Li3Bi (P63/mmc, hexagonal) by PBEsol -> calculated energy band gap 0.4 eV; vs experimental value: Li3Bi (Fm-3m): band gap = 0.7 eV (thermal gap)
CdSnO2 (I4mm, tetragonal) by r2SCAN -> calculated energy band gap 1.0 eV
Sr4As2O (I4/mmm, tetragonal) by LDA -> B0 57 GPa
MnBr2, atomically thin sheet, under an in-plane biaxial strain of +1.5% by PBE -> maximum atom-resolved spin moment 4.452 μB, energy difference ΔE with respect to the unstrained lattice 2.435 meV atom⁻¹, mean normal membrane stress (tension positive) 0.579 N/m
kesterite Cu2ZnSnS4, +1% (001) biaxial strain by PET-OMat-S (machine-learned potential) -> volume per atom 20 A^3/atom; vs experimental value: unstrained Cu2ZnSnS4 (I-4): volume = 20.02 Å³/atom (293 K, diffraction)
Ni3Cu3Sn2 (Pm, monoclinic), -1% [100] uniaxial strain by PBEsol -> volume per atom 13 A^3/atom
Na3In2Cl5 (C2/m, monoclinic) by PBE -> volume per atom 27 A^3/atom
K2Te (Fm-3m, cubic) by PET-MAD-S 1.6 (machine-learned potential) -> B0 14 GPa
NaCuO (Cmme, orthorhombic), same cell size and shape as AgCuO by PBE -> avg. NN distance rNN 1.928 Å, ⟨dNN⟩ (Na site, 2-fold coordination) 2.174 Å
TiNbSi4 (F222, orthorhombic), -3.6% (010) biaxial strain by r2SCAN -> volume per atom 13 A^3/atom
HfTiSi2O8 (I-4m2, tetragonal) by PBEsol -> calculated density 5.555 g/cm3, avg. NN distance rNN 1.700 Å, cell length a 6.440 Å, c-axis length 5.917 Å, ⟨dNN⟩ (Ti site, 8-fold coordination) 2.113 Å
Cd2HfSnO6 (R3, rhombohedral) by HSE06@PBE -> calculated energy band gap 3.0 eV
Sr2TiCrO6 (P4/mmm, tetragonal) by PBE -> net magnetization 0.2 Bohr magnetons per atom
In5GaSb6 (C2/m, monoclinic), pressurized to 0.5 GPa by PBE -> DOS near EF (about ±0.4 eV) 0.549 states/eV per atom
HfGeSi2O8 (I-4m2, tetragonal) by LAK -> orientationally averaged effective hole mass (harmonic average) 2.140 m0
Nowotny–Juza LiZnP, same cell size and shape as LiZnAs by MACE-MPA-0 (machine-learned potential) -> B0 38 GPa